According to GGA-PBE, LiPbOI [#12] has a Debye characteristic temperature from elastic data of 133.8 K.
At the RPBE level, Hf2CrN3 (10-10) [#164] (8.2 Å film) shows a total magnetic moment per atom of 0.24 μB/atom.
According to rev-vdW-DF2, a two-dimensional structure of PbSe [#63] (1 layer) has an ionisation energy of 4.64 eV.
At the LDA level, Ge substituting for Al in NiAl2 [P-3m1] (1 in 18) shows an energy of substitution of 0.41 eV.
At the r²SCAN level, the point defect Sb_Ge (next to 4 Ge) in ordered Si0.5Ge0.4Sn0.1 [#44] (1 in 20) shows an a of 3.994 Å, a unit-cell edge length b of 3.999 Å, a c-axis length of 28.34 Å, an average distance from the impurity site to the 4 nearest atoms of 2.632 Å and a relative change in volume per atom of 0.790 %.
According to vdW-DF-C09, Al3P2As (100) [#119] (7.9 Å film) has an ionisation energy of 5.52 eV.
According to MACE-MPA-0 (machine-learned potential), a neutral Si vacancy (site 1 of 4) in ZrTiPt2Si4 [Pm] (32-atom cell, from the pure elements) has a defect formation energy of 0.33 eV.
At the rev-vdW-DF2 level, the point defect V_W[0] (10-fold site) in ordered W0.5Mo0.5S0.25Te1.75 [#6] (24-atom cell) shows a largest host-atom relaxation distance of 0.429 Å.
According to r2SCAN+D3(BJ), a two-dimensional structure of 2H-SnS2 [#164] (4 layers) has an ionisation energy of 7.02 eV. When SnS2 (P-3m1) is measured, the ionisation energy is 6.44 eV (single crystal, 300 K, slight surface contamination, possible band bending, XPS).
At the WC level, Co3Ru [#221] shows a total magnetic moment per atom of 0.83 μB/atom.
According to GW (G0W0 from PBEsol), TiO2 [#137] has a calculated electronic band gap of 3.93 eV. In the lab, TiO2 (phase not stated) shows a band gap of 3.05 eV (at T above 800 K).
At the HSE06@PBE level, HgZn2SeTe2 [#44] shows a calculated minimum vertical band gap of 1.069 eV.
At the GGA-PBEsol level, NbHf2VO8 [#21] shows an average distance d_avg from V to the 6 nearest atoms of 2.012 Å.
At the GGA-PBEsol level, LiGeTaO5 [#15] shows a density ρ of 5.608 g/cc, a mean distance to the closest neighbouring atom of 1.829 Å, an a of 7.609 Å, a unit-cell edge length b of 8.122 Å, a c-axis length of 7.505 Å and an angle β between the conventional lattice vectors a and c of 119.6 deg. Experimentally, LiGeTaO5 (C2/c) has a = 7.589, b = 8.13, c = 7.509 Å (diffraction structure determination, on the paper's own axes).
At the GGA-PBE level, chalcopyrite-type LiPN2 (110) (8.1 Å film) shows a surface energy of 1.84 J m⁻².
According to LDA, Pt substituting for Ni (site 2 of 2) in CoNi3Si8 [C2/m] (1 in 9) has an energy of substitution of 0.14 eV.
At the GGA-PBE level, In2HfSiO7 [Cm] shows an effective mass of electrons of 0.42 m0.
At the GLLB-SC level, ordered Zn0.75Cd0.25S [#215] shows a calculated electronic band gap of 3.40 eV. In experiments on Zn0.75Cd0.25S (alloy, P63mc), the band gap is 3.2 eV (film, optical absorption).
At the HSE06@PBE level, CuPt-ordered Ga0.5Al0.5As (11-20) [#160] (8.0 Å film) shows an ionisation energy of 5.52 eV.
At the LDA level, AlSb [Cmcm] shows a density of states N(E) averaged over approximately EF ± 0.2 eV of 0.327 states/eV per atom.
At the WC level, TiVSi4 (010) [#38] (3.4 Å film) shows a density of states N(E) averaged over approximately EF ± 0.2 eV of 1.124 states/eV per atom.
At the GGA-PBEsol level, a neutral Sn vacancy in Si2GeSn [P-6m2] (32-atom cell) shows an avg. 1NN radial relaxation around the defect (+ outward, − inward) of -0.588 Å and a largest host-atom relaxation distance of 0.689 Å.
According to r²SCAN, Ti2TaMoC4 [#8] has a volume per atom of 10.5 Å^3/atom.
At the WC level, TiNiSi2 (100) [#31] (7.6 Å film) shows a vacuum work function of 4.35 eV.
According to GGA-PBEsol, LaP5 [#11] has a calculated E_gap (HOMO-LUMO) of 0.000 eV.
According to LAK, Ba2Pd4PNSb2 [#99] (remark: doubtful) has a density of states N(E) averaged over approximately EF ± 0.4 eV of 0.355 states/eV per atom.
According to PBE+D3(BJ), a two-dimensional structure of PbGeAs2 [#8] (1 layer) (remark: doubtful) has an ionisation energy of 4.92 eV.
According to GGA-PBE, the point defect Cu_i[0] in ordered W0.5Mo0.5Se2 [#187] (under +3% of biaxial strain in the (0001) plane, 24-atom cell) (remark: doubtful) has a net spin magnetization integrated over the cell of 0.000 μB and a max. atomic spin moment ms of 0.000 μB.
At the GGA-PBE level, TlInP2 [#160] shows a volume per atom of 27.5 Å^3/atom.
At the GGA-PBE level, Zr substituting for Hf (next to 6 N) in Hf3CN2 [P-3m1] (under +0.8% of biaxial strain in the (0001) plane ({111} on the underlying cubic axes), 8.33% Zr) shows a density of states N(E) averaged over approximately EF ± 0.4 eV of 0.278 states/eV per atom.
According to GGA-PBEsol, Y2O3 (0001) [#167] (12.7 Å film) has a calculated minimum vertical band gap of 2.480 eV. In experiments on bulk Y2O3 (Ia-3), the band gap is 5.6 eV (approximate value).
According to GGA-PBE, rock-salt NbC (001) (6.7 Å film) has a vacuum work function of 3.50 eV. As measured, NbC (Fm-3m) has a work function of 3.8 eV.